Calculated properties

TiMo (Amm2) | BEEF-vdW | volume 16.1 Å³ per atom
BaMg2Sb2 (P-3m1) | GGA-PBEsol | volume 31.6 Å³ per atom [expt.: volume 31.92 Å³/atom (diffraction)]
Ga3Al2P4As (R3m) | GGA-PBEsol | volume 20.7 Å³ per atom
Sn2HfSiO8 (Cmmm) | LDA | volume 10.8 Å³ per atom
HgCd3Se3Te (P3m1) | HSE | volume 30.6 Å³ per atom
CsIF (I4/mmm) | r²SCAN | volume 34.5 Å³ per atom
InAlS3 (R3m), +1.5% biaxial strain in the (0001) plane | LDA | volume 21.3 Å³ per atom
MoRhCu (Imm2) | PET-OMat-S (machine-learned potential) | volume 13.8 Å³ per atom
W3TaSi2C6 (P3m1) | LDA | volume 11.8 Å³ per atom
Cd6Te5Se (Cm), +1.5% biaxial strain in the (010) plane | GGA-PBEsol | volume 33.6 Å³ per atom
Ga4Al2N4SbP (Cm) | GGA-PBEsol | volume 14.5 Å³ per atom
Y3N2 (P-3m1) | LDA | volume 17.5 Å³ per atom